Calculated properties

Formula & Symmetry & Case & Theory & Remark & Result & observed \\
\hline
UCoGa$_5$ & P4/mmm & - & PET-OMat-S (machine-learned potential) & - & mean atomic volume 17 Å3/atom & volume = 17.21 Å³/atom (diffraction) \\
ordered Sn$_{0.5}$Ge$_{0.125}$Si$_{0.375}$ & Cm & - & SevenNet-0 (machine-learned potential) & - & ΔH$_f$ 0.1 eV per atom & - \\
Bi2SbGaS6 & R3m & at 3 GPa & rVV10 & doubtful: the gap is so narrow that the bands may be inverted & electron band mass 0.22 m0 & - \\
Au$_2$Pd$_4$Sn$_3$ & P$\bar{1}$ & lattice fixed to that of Au$_2$Ag$_4$Sn$_3$ & r²SCAN & - & theoretical bandgap 0.0 eV & - \\
Co2Ge & Pnma & -1.6% uniaxial strain along [010] & PBEsol & - & mean atomic volume 11 Å3/atom & - \\
ZrIrCuAl & P$\bar{4}$3m & - & PBEsol & - & mean atomic volume 15 Å3/atom & - \\
scheelite-type lutetium orthovanadate & - & uniaxial [110] strain of +1% & r²SCAN & - & theoretical smallest direct gap 2.861 eV & unstrained LuVO4 (I41/amd): band gap = 3.76 eV (optical absorption) \\
MgNbRh$_2$ & Fm$\bar{3}$m & lattice fixed to that of MgNbFe$_2$ & HISS & - & theoretical bandgap 0.0 eV & - \\
D0a MoNi$_3$ & - & - & PBEsol+DMFT & - & largest screened d-shell local moment in the paramagnetic phase 0.156 μ_B; highest instantaneous on-site magnetic moment of the d electrons 1.788 μ_B; effective mass enhancement 1.335 & - \\
Mn$_2$Se$_3$ & P2$_1$/m & - & r²SCAN & - & average of the 6 shortest interatomic distances from the Mn site 2.598 Å & - \\
ordered Ta$_{1.5}$Nb$_{0.5}$O$_5$ & Cm & -0.8% (001) biaxial strain & GW (G₀W₀@r2SCAN) & - & theoretical smallest direct gap 3.503 eV & - \\
FeSi & Pm-3m & +0.5% biaxial strain in the (111) plane & r²SCAN & doubtful: the k-mesh, or the interpolation on it, may be too coarse & D(E) averaged from about 0.2 eV below to about 0.2 eV above E$_F$ 0.280 states/eV per atom; Fermi-surface average of v$_F$ 1.556 10⁵ m/s & - \\
Gd2S3-type Y2O3 & Pnma & -0.8% biaxial strain in the (001) plane & r²SCAN & - & strain energy per atom 1.745 meV atom⁻¹; avg. in-plane stress (+ = tension) -2.532 GPa & - \\
CrNi$_2$Te$_4$ & C2/m & - & r²SCAN & - & D(E) averaged from about 0.2 eV below to about 0.2 eV above E$_F$ 0.554 states/eV per atom; degree of spin polarisation around E$_F$ -1.84 %; largest local spin magnetic moment μ$_{spin}$ 2.961 μ_B & - \\
ordered LaPd$_2$Ga$_{0.5}$Al$_{1.5}$ & P$\bar{4}$m2 & - & PBEsol & - & D(E) averaged from about 0.2 eV below to about 0.2 eV above E$_F$ 0.695 states/eV per atom & - \\
MnSbS$_2$Br & C2/m & - & r²SCAN & - & magnetization M 1.0 μB per atom & - \\
hexagonal close-packed magnesium & - & +3% (0001) biaxial strain & r²SCAN & - & a 3.266 Å; longest Mg bond length in the first coordination shell 3.266 Å & unstrained Mg (hcp, P63/mmc): a = 3.209, c = 5.211 Å \\
RhPt$_2$Cu$_4$Ni & I4/mmm & -1.5% biaxial (001) strain at constant perpendicular cell length & PBEsol & - & D(E) averaged from about 0.2 eV below to about 0.2 eV above E$_F$ 1.333 states/eV per atom; strain energy per atom 10.28 meV atom⁻¹; avg. in-plane stress (+ = tension) -7.838 GPa & - \\
WPd$_{12}$ & Im$\bar{3}$ & - & r²SCAN & without LO-TO splitting & highest phonon wavenumber at q = 0 (without LO–TO splitting) 226 cm-1 & - \\
TiFe$_2$Si$_3$ & Cmmm & - & HSE06 & - & theoretical bandgap 0.0 eV & - \\
Na$_3$NO$_3$Se & R3c & - & HLE17 & - & theoretical smallest direct gap 3.302 eV & - \\
RbKMg$_2$BiSb & Amm2 & - & PBEsol & doubtful & direction-averaged hole mass m$_h$ (harmonic mean) 0.450 m0 & - \\
Fe$_4$Ti$_3$Si & Im$\bar{3}$m & at a pressure of 10 GPa & HSE06 & - & D(E) averaged from about 0.2 eV below to about 0.2 eV above E$_F$ 0.062 states/eV per atom & - \\
GdMnRuGa2 & No. 119 & - & PBEsol & - & crystallographic density D$_x$ 8.802 g/cm³; mean NN distance 2.599 Å; a 3.899 Å; length of lattice vector c 11.23 Å; average of the 5 shortest interatomic distances from the Ga site 2.496 Å & - \\
NiAu$_2$ & Cmcm & - & LDA & doubtful: it includes the strain energy of another functional's geometry & energy relative to the ordered I4/mmm structure 37.32 meV atom⁻¹ & - \\
TaWMo2C4 & P3m1 & +2% biaxial strain in the (0001) plane & r²SCAN & - & lattice strain Δd/d$_0$ of the (0001) planes -0.690 % & - \\
Ta$_2$Co$_2$AlAs & I$\bar{4}$2d & lattice fixed to that of Ta$_2$Co$_2$AlSb & HSE06 & - & mean NN distance 2.496 Å; average of the 4 shortest interatomic distances from the As site 2.479 Å & - \\
Zr$_3$NbAl$_2$C$_2$ & P$\bar{3}$m1 & P$\bar{3}$m1 atomic arrangement with 17% mixed pairs & MS0 & doubtful: it includes the strain energy of another functional's geometry & energy relative to the ordered P3m1 structure -0.048 meV atom⁻¹ & - \\
BiTiF$_6$ & R$\bar{3}$ & uniaxial [0001] strain of +1.5% & r²SCAN & - & D(E) averaged from about 0.2 eV below to about 0.2 eV above E$_F$ 0.655 states/eV per atom; degree of spin polarisation around E$_F$ 100 %; largest local spin magnetic moment μ$_{spin}$ 0.899 μ_B; strain energy per atom 0.542 meV atom⁻¹; uniaxial tensile stress (negative in compression) 0.517 GPa & - \\
Ni$_2$Ag$_2$In$_5$Bi & P3m1 & +1.5% (0001) biaxial strain & HSE06 & - & strain energy per atom 2.747 meV atom⁻¹; avg. in-plane stress (+ = tension) 1.590 GPa & - \\
RuCoPtPd & Pmmm & - & PBEsol+SOC & - & magnetization M 0.6 μB per atom & - \\
HfFeNi$_6$ & P4/mmm & +2% [001] uniaxial strain, lateral dimensions fixed & OFR2 & - & D(E) averaged from about 0.2 eV below to about 0.2 eV above E$_F$ 0.592 states/eV per atom; degree of spin polarisation around E$_F$ -47.34 %; largest local spin magnetic moment μ$_{spin}$ 3.118 μ_B & - \\